{"formula": "Pb2SnSe3", "sg": "P-3m1, #164", "case": "P = 1 GPa", "xc": "DFT-PBE", "lattice parameter a [Å]": 4.330, "cell parameter along the c axis [Å]": 10.62, "mass density [g/cm^3]": 7.419, "average nearest-neighbor distance ⟨d_NN⟩ [Å]": 3.051, "minimum first-shell coordination distance d_min of Pb [Å]": 3.080, "longest Pb–neighbour distance in the first coordination sphere [Å]": 3.086}
{"formula": "ferroelectric LiNbO3", "sg": "R3c", "case": "started as Cc", "xc": "vdW-DF-cx", "volume [A^3/atom]": 10.7, "measured": "volume = 10.62 Å³/atom (293 K, diffraction)"}
{"formula": "In4Ga3BN8", "sg": "Pm, #6", "xc": "MACE-MPA-0 (machine-learned potential)", "volume [A^3/atom]": 12.9}
{"formula": "Na3LiS4", "sg": "P-3m1, #164", "xc": "DFT-PBEsol", "lowest optical phonon frequency at Γ (imaginary shown as negative) [cm^-1]": 32.20}
{"formula": "MoSi2C3", "sg": "P3m1", "xc": "DFT-PBE", "heat of formation [eV/atom]": 0.03}
{"formula": "matlockite-type BaFCl", "case": "+1% [110] uniaxial strain", "xc": "DFT-PBE", "hole conductivity effective mass (directional harmonic mean) [m0]": 1.695, "energy relative to the unstrained structure [meV/atom]": 0.322, "uniaxial stress (+ tensile, − compressive) [GPa]": 0.449}
{"formula": "HfNbC2", "sg": "P4/mmm, #123", "xc": "DFT-r2SCAN", "C13 [GPa]": 130.4, "C33 [GPa]": 590.2, "C44 [GPa]": 187.8, "Voigt-Reuss-Hill Poisson ratio ν_VRH": 0.209, "longitudinal wave velocity of the polycrystalline aggregate [km s⁻¹]": 7.329, "aggregate shear-wave velocity V_S [km s⁻¹]": 4.446}
{"formula": "NaLiNi2O4", "sg": "C2/m, #12", "case": "(001) plane strained biaxially by +2%, remaining dimensions unchanged", "xc": "DFT-PBE", "average nearest-neighbor distance ⟨d_NN⟩ [Å]": 2.017, "minimum first-shell coordination distance d_min of Li [Å]": 2.246, "longest Li–neighbour distance in the first coordination sphere [Å]": 2.283}
{"formula": "Fe3NiSb4", "sg": "P2/m, #10", "xc": "DFT-PBEsol", "remark": "doubtful", "mass density [g/cm^3]": 8.855, "average nearest-neighbor distance ⟨d_NN⟩ [Å]": 2.552, "lattice parameter a [Å]": 5.052, "lattice parameter b [Å]": 3.896, "cell parameter along the c axis [Å]": 6.796, "β angle of the conventional unit cell [deg]": 90.04}
{"formula": "Cs2CoP2O7", "sg": "P-421m", "xc": "DFT-r2SCAN", "net magnetic moment μ [μB per atom]": 0.00}
{"formula": "MoVS4", "sg": "P-6m2", "xc": "rev-vdW-DF2", "heat of formation [eV/atom]": -1.04}
{"formula": "WMoAgAl5", "sg": "P4/mmm", "xc": "DFT (LDA)", "bulk modulus [GPa]": 161}
{"formula": "Y2Sc2GaN5", "sg": "R3m, #160", "case": "lattice parameters set to Y2Sc2InN5 values", "xc": "DFT-PBEsol", "calculated electronic band gap [eV]": 0.41}
{"formula": "Sc3InN4", "sg": "R-3m, #166", "xc": "DFT-PBE", "bulk modulus [GPa]": 189}
{"formula": "Li2MnCoP2", "sg": "P-4m2, #115", "case": "-0.5% equibiaxial strain in (001)", "xc": "PBE+rVV10L", "volume [A^3/atom]": 13.2}
{"formula": "W2MoS5Se", "case": "isolated sheet, ε = +1% along the shortest lattice translation, zero transverse strain", "xc": "GFN1-xTB (tight binding)", "energy relative to the unstrained structure [meV/atom]": 0.968, "2D uniaxial stress σ (positive in tension) [N/m]": 1.008}
{"formula": "FeGe3SeSTe2", "sg": "Pm, #6", "xc": "DFT-PBE", "remark": "not the ground state", "density of states N(E) averaged over approximately E_F ± 0.2 eV [states/eV per atom]": 0.346, "spin polarisation near the Fermi level [%]": -91.50, "highest spin magnetic moment among all atomic sites [μ_B]": 3.155}
{"formula": "Nb3WO8", "sg": "C2/m, #12", "case": "-0.75% [010] uniaxial strain", "xc": "DFT-PBE", "calculated electronic band gap [eV]": 0.00}
{"formula": "Pd6Ge2Si", "sg": "P-62m, #189", "case": "P-62m-ordered, unlike-pair fraction 50%", "xc": "DFT-r2SCAN", "density of states N(E) averaged over approximately E_F ± 0.4 eV [states/eV per atom]": 0.231}
{"formula": "SiO2", "sg": "P6_222, #180", "xc": "non-SCC DFTB (tight binding)", "relative energy vs. the Imma polymorph [meV/atom]": -6.52}
{"formula": "MnZn3", "sg": "P6_3/mmc, #194", "xc": "DFT-PBEsol", "net magnetic moment μ [μB per atom]": 0.72}
{"formula": "MgZn3S3Te", "sg": "P3m1, #156", "xc": "MACE-MPA-0 (machine-learned potential)", "heat of formation [eV/atom]": -0.84}
{"formula": "Mo6IrAu", "sg": "Pm-3", "case": "+3% biaxial strain in the (110) plane, other dimensions held", "xc": "DFT-PBE", "average nearest-neighbor distance ⟨d_NN⟩ [Å]": 2.562, "longest Au–neighbour distance in the first coordination sphere [Å]": 2.901}
{"formula": "Co3NiSi8", "sg": "Cmmm", "xc": "PET-OMat-S (machine-learned potential)", "volume [A^3/atom]": 12.9}